Compound & Symmetry & Theory & Remark & Cell volume per atom [Å3/atom] & observed \\
\hline
monoclinic HfO2 & P21/c & PET-MAD-S 1.6 (machine-learned potential) & - & 12 & volume 11.53 Å³/atom (diffraction) \\
orthorhombic CaTiO3 & Pnma & rigid-ion Morse (force field) & - & 11 & volume 11.18 Å³/atom (diffraction) \\
monoclinic Cr₅Te₈ & - & GGA-PBEsol & - & 24 & - \\
GdFe2Ge2 & I4/mmm & GGA-PBEsol & - & 16 & - \\
GaInAl₂Te₃Se & Immm & SevenNet-l3i5 (machine-learned potential) & - & 26 & - \\
elemental sulfur (S) & C2 & MACE-MPA-0+D3(BJ) (machine-learned potential) & doubtful: it relaxed to a cell whose proportions differ from the given one's by over 8% & 27 & S (Fddd): volume 25.76 Å³/atom (298 K, diffraction) \\
Bi₂Sb₂TeSe₅ & Pm & PBE+D3(BJ) & - & 28 & - \\
SnZr₂Ba₃O₉ & Cmmm & GGA-PBEsol & - & 15 & - \\
GaAlBN₃ & Pm & PET-OMat-S (machine-learned potential) & - & 9 & - \\
SnPbSe₂ & R3̄m & PET-OMAD-S (machine-learned potential) & - & 27 & - \\
MnP-type NiSi & Pnma & LDA & - & 11 & volume 12.09 Å³/atom (diffraction) \\
CuAu & C2/m & PET-MAD-S 1.6 (machine-learned potential) & - & 15 & CuAu (P4/mmm): volume 14.39 Å³/atom (diffraction) \\
Ti2Pt2SiGe & P-4m2 & GGA-PBE & - & 18 & - \\
zinc blende gallium monophosphide & - & GFN1-xTB (tight binding) & - & 23 & volume 20.24 Å³/atom (diffraction) \\
fluorite-type In₂Pt & - & PET-OMAD-S (machine-learned potential) & - & 22 & volume 21.37 Å³/atom (diffraction) \\
berndtite (stannic sulfide) & P3̄m1 & PBE+D3(BJ) & - & 22 & - \\
Ga2NP & Pmn21 & GGA-PBEsol & - & 15 & - \\
Cd₄SeS₃ & Pm3̄m & GGA-PBE & - & 22 & - \\
germanium(II) iodide (GeI₂) & R3̄m & LDA & - & 33 & GeI2 (P-6m2): volume 32.94 Å³/atom (diffraction) \\
PtIr & Pmmn & GGA-PBEsol & - & 15 & - \\
MoVN₂ & P3̄m1 & PET-OMAD-S (machine-learned potential) & - & 9 & - \\
LaSO & Cmce & r²SCAN & - & 20 & volume 19.43 Å³/atom (diffraction) \\
Pb₂TaScGe₂ & C2 & GGA-PBE & - & 21 & - \\
zinc-blende GaSb & F-43m & PET-OMat-S (machine-learned potential) & - & 30 & - \\
gamma-SnF2 & P41212 & PET-MAD-S 1.6 (machine-learned potential) & - & 18 & SnF2 (P212121): volume 18.11 Å³/atom (diffraction) \\
Ge & Ia-3 & GGA-PBE & - & 22 & Ge (Fd-3m): volume 22.63 Å³/atom (diffraction) \\
VTaN₂ & Imm2 & GGA-PBE & - & 10 & - \\
CuInO2 & P3m1 & PET-OMat-S (machine-learned potential) & - & 14 & CuInO2 (R-3m): volume 13.60 Å³/atom (diffraction) \\
MoW₃SeS₅Te₂ & Pm & PBE+D3(BJ) & - & 20 & - \\
HfSnGe₂ & R3m & PET-OMat-S (machine-learned potential) & - & 30 & - \\
CrSnO₄ & Cmmm & MACE-MPA-0 (machine-learned potential) & - & 11 & - \\
TiZrCaBaO₆ & F4̄3m & r²SCAN & - & 13 & - \\